triclinic Mo2MgCaN6 (P1), (010) plane strained biaxially by -2%; GGA-PBEsol (remark: doubtful: it relaxed to a cell whose proportions differ from the given one's by over 8%); me*: 0.71 mₑ
tetragonal CdCu2Se4 (I41/a); SevenNet-l3i5 (machine-learned potential) (remark: doubtful: it relaxed to a cell whose proportions differ from the given one's by over 8%); Voigt–Reuss–Hill shear modulus: 7.20 GPa; Young's modulus (Voigt–Reuss–Hill average): 20.51 GPa; elastic modulus C11: 63.62 GPa; elastic modulus C12: 29.51 GPa; elastic modulus C13: 31.51 GPa; elastic modulus C33: 99.73 GPa
monoclinic Ag2InSb (P21/m); r²SCAN; formation energy: 0.05 eV per atom
Ta2Mo5 (C2/m); GGA-PBEsol (remark: without LO-TO splitting); maximum zone-center phonon frequency (no LO-TO splitting): 263 1/cm
ullmannite-type BiIrS, ε_[001] = -3.6%, uniaxial; TASK (remark: doubtful); harmonic average of the effective mass of holes over crystal directions: 0.393 mₑ
C6H6O7 (P212121); evGW@r2SCAN; calculated bandgap energy: 9.08 eV
tetragonal LiNa2SbS4 (I-4); r²SCAN (remark: doubtful: it relaxed to a cell whose proportions differ from the given one's by over 8%); me*: 1.16 mₑ
rhombohedral UNaS4 (R-3m); r²SCAN; V/N: 23.1 Å³ per atom
rhombohedral Bi2OsLiO6 (R3); GGA-PBEsol; formation energy: -1.31 eV per atom
rhombohedral Sb2STe2 (R-3m); r2SCAN+rVV10; unit-cell edge length a: 4.160 Å; length of lattice vector c: 29.97 Å; density ρ: 5.888 g/cm^3; nearest-neighbor distance averaged over all atoms: 2.940 Å [measured: a = 4.168, c = 29.483 Å]
In3AlSb4 (Fmm2); HSE; V/N: 33.5 Å³ per atom
orthorhombic ScOCl (Pmmn); r2SCAN+D3(BJ); calculated Eg^dir: 4.814 eV
orthorhombic AgNaSe (Cmme), using the NaAgS cell parameters; DD-r2SCANH; calculated Eg^dir: 3.657 eV
trigonal Ta2Hf2SSe7 (P3m1); OFR2; density of states N(E) averaged over approximately EF ± 0.4 eV: 0.360 states/eV per atom
MgZnHg4S6 (Cm); WC (remark: doubtful: it includes the strain energy of another functional's geometry); formation energy: -0.67 eV per atom
orthorhombic Co6TaTi5 (Cmmm); EAM (force field); bulk modulus K: 136 GPa
tetragonal Zn4PbTe5 (I-4m2); AM05; harmonic average of the effective mass of holes over crystal directions: 0.259 mₑ
ScCsSe2 (R-3m); PET-OMat-S (machine-learned potential); elastic modulus C44: 21.74 GPa; ν (Hill average): 0.257; polycrystalline longitudinal elastic wave velocity vl: 3.777 km s⁻¹; transverse elastic wave velocity in the polycrystal: 2.161 km s⁻¹; θD from the mean sound velocity: 230.6 K
monoclinic FeNbTa4 (C2/m); SevenNet-0 (machine-learned potential); formation energy: -0.02 eV per atom
cubic CmO2 (Fm-3m); EV93; largest local magnetic moment (spin contribution): 6.296 μ_B
RbAmO2F2 (R-3m); GGA-PBEsol; magnetic moment: 0.67 μB per atom
monoclinic Sn3SSe5 (Cm), using the Pt3SSe5 cell parameters; r2SCAN+rVV10; density of states N(E) averaged over approximately EF ± 0.2 eV: 0.057 states/eV per atom
monoclinic HgAg2SiSeTe3 (Cm); BLYP; calculated bandgap energy: 0.15 eV
hexagonal NbZrSi2 (P-6m2), at p = 5 GPa; OFR2; V/N: 17.3 Å³ per atom
orthorhombic MnRb2Br4 (Fmmm), ε_[001] = -1%, uniaxial; r²SCAN; magnetic moment: 0.00 μB per atom
orthorhombic AlPdLa (Pnma), using the GdPdAl cell parameters; v2-sregTM; density of states N(E) averaged over approximately EF ± 0.4 eV: 0.476 states/eV per atom
ScFeC2 (Amm2), +1.6% biaxial strain in the (001) plane, other dimensions held; HSE; calculated bandgap energy: 0.00 eV
rhombohedral In2B2Al3Sb7 (R3m); PET-OMat-S+D3(BJ) (machine-learned potential); formation energy: 0.26 eV per atom
rhombohedral Gd4Rb3CsTe8 (R-3m); HSE12; harmonic average of the effective mass of holes over crystal directions: 0.327 mₑ; Voigt–Reuss–Hill shear modulus: 17.06 GPa; Young's modulus (Voigt–Reuss–Hill average): 42.62 GPa; elastic modulus C11: 53.52 GPa; elastic modulus C12: 14.69 GPa; elastic modulus C13: 17.27 GPa
orthorhombic Hg2MgPb3Te6 (Cmmm); r²SCAN; maximum distance from Te to its first-shell neighbors: 3.257 Å
orthorhombic CCl2F3I (Cmce); r2SCAN+D3(BJ); harmonic average of the effective mass of holes over crystal directions: 1.382 mₑ
orthorhombic Ni7PdPtMn3 (Pmmm), at p = 6 GPa; GGA-PBEsol; unit-cell edge length a: 3.616 Å; b: 3.630 Å; length of lattice vector c: 10.37 Å; density ρ: 10.70 g/cm^3; nearest-neighbor distance averaged over all atoms: 2.465 Å; shortest bond length from Pd to its first coordination sphere: 2.562 Å